Calculated properties

Zn2Cd4Se3Te3 (P3m1) by LDA => ΔH_f -0.33 eV atom⁻¹
rhombohedral Li2GeTeO6 (R3) by PBE => conduction-band effective mass 0.55 m_e
HfMoCN (P3m1), -2% biaxial strain in the (0001) plane by PBEsol => D(E) averaged from about 0.2 eV below to about 0.2 eV above E_F 0.353 states/eV per atom, average Fermi velocity 3.634 10⁵ m/s, strain energy 20.24 meV per atom, average in-plane stress (tensile positive) -14.79 GPa
ScSbSe2Te, two-dimensional crystal by PET-OMat-S+D3(BJ) (machine-learned potential) (remark: without LO-TO splitting) => highest-frequency Γ mode without LO–TO splitting 267 cm^-1
tetragonal GaSrLiP2 (I-4m2), uniaxially strained by -1% along [110] by GW (G₀W₀@PBE) => computed E_g^dir 1.443 eV
tetragonal NbTaCN (P4/mmm), uniaxially strained by +1.5% along [001] by PET-OMAD-S (machine-learned potential) => strain energy 4.065 meV per atom, uniaxial stress σ (positive in tension) 7.854 GPa
HfTiSi2 (Pmn21) by r2SCAN => D(E) averaged from about 0.2 eV below to about 0.2 eV above E_F 0.248 states/eV per atom
Al3PAs2 (Imm2) by r²SCAN+rVV10 => hole eff. mass (directional harmonic avg.) 0.300 m_e, G_VRH 46.75 GPa, VRH Young's modulus 117.9 GPa, Poisson's ratio ν_H in the Hill approximation 0.261, empirical Vickers hardness estimate 7.060 GPa
orthorhombic InSbO2Se2 (Cmmm) by MACE-MPA-0 (machine-learned potential) (remark: doubtful: it relaxed to a cell whose proportions differ from the given one's by over 8%) => cell volume per atom 21.2 A^3/atom
monoclinic Sn4InPdAu2 (P2/m), +1.5% (001) biaxial strain by PBEsol => D(E) averaged from about 0.2 eV below to about 0.2 eV above E_F 0.422 states/eV per atom, strain energy 2.359 meV per atom, average in-plane stress (tensile positive) 1.162 GPa
Bi3AsO7 (P-1), +1% biaxial strain in the (001) plane, other dimensions held by PBE => conduction-band effective mass 0.91 m_e
rhombohedral RhCu3 (R-3m), keeping the Ru3Rh lattice by PW91 => D(E) averaged from about 0.2 eV below to about 0.2 eV above E_F 0.758 states/eV per atom, average Fermi velocity 3.996 10⁵ m/s
In6As3SbP2 (P31m), -2% uniaxial strain along [0001] by PBEsol => cell volume per atom 27.8 A^3/atom
rhombohedral AlGaAsSb (R3m) by PET-OMat-S+D3(BJ) (machine-learned potential) => ΔH_f -0.20 eV atom⁻¹
PbGe3O8 (Cmmm) by PBE => lowest zone-center optical phonon frequency (negative if imaginary) 92.74 cm^-1
orthorhombic Sn3Si5 (Pmm2) by PET-OMat-S (machine-learned potential) => lowest zone-center optical phonon frequency (negative if imaginary) 48.12 cm^-1
cubic perovskite KMgF3 (Pm-3m), -0.5% biaxial strain in the (110) plane by RPBE => lowest zone-center optical phonon frequency (negative if imaginary) 130.8 cm^-1
hexagonal indium mononitride by HSE06 => computed energy gap 0.56 eV [measured: band gap 0.7 eV (approximate)]
monoclinic In5AuNi2Pd2 (Pm), +2% (001) biaxial strain by PBEsol => cell volume per atom 18.5 A^3/atom
orthorhombic TiHf3O8 (C222) by GLLB-SC (remark: doubtful) => hole eff. mass (directional harmonic avg.) 4.053 m_e
hexagonal close-packed elemental ruthenium, pressurized to 4 GPa by WC => D(E) averaged from about 0.2 eV below to about 0.2 eV above E_F 0.769 states/eV per atom, average Fermi velocity 7.011 10⁵ m/s
Sr2PbSnO6 (Fm-3m) by SevenNet-0 (machine-learned potential) => cell volume per atom 14.9 A^3/atom
hexagonal silver aluminium oxide (P63/mmc), +0.5% (0001) biaxial strain by PBEsol (remark: without LO-TO splitting) => highest-frequency Γ mode without LO–TO splitting 776 cm^-1 [measured: unstrained AgAlO2 (3-layer polytype, R-3m): highest zone-centre phonon 711 cm⁻¹ (powder, Raman)]
ε-Cu3Sn (Pmmn), +3.6% biaxial strain in the (001) plane by PW91 => D(E) averaged from about 0.2 eV below to about 0.2 eV above E_F 0.252 states/eV per atom
trigonal CuMo2 (P-3m1) by PBEsol => cell volume per atom 14.4 A^3/atom
tetragonal BST 50/50 (I4mm), applied [001]–[100] shear of +3% by PBEsol => conduction-band effective mass 0.78 m_e
trigonal HgCdMgTe3 (P3m1) by PBEsol (remark: without LO-TO splitting) => highest-frequency Γ mode without LO–TO splitting 253 cm^-1
Sr4IBr7 (Cm), on the lattice of Ca4IBr7 by AM05 => conduction-band effective mass 0.72 m_e
trigonal InAgOS (P3m1) by PBE => computed energy gap 0.00 eV
Ti3W3Al2C4 (P3m1), on the lattice of Zr3W3Al2C4 by vdW-DF-cx => computed energy gap 0.00 eV
orthorhombic TiCsOSe (Pmm2) by PBE => D(E) averaged from about 0.2 eV below to about 0.2 eV above E_F 0.490 states/eV per atom, average Fermi velocity 2.216 10⁵ m/s, spin polarization near the Fermi level 66.46 %, maximum local spin moment 0.968 μB
In2PAs (P-4m2) by LDA => cell volume per atom 26.2 A^3/atom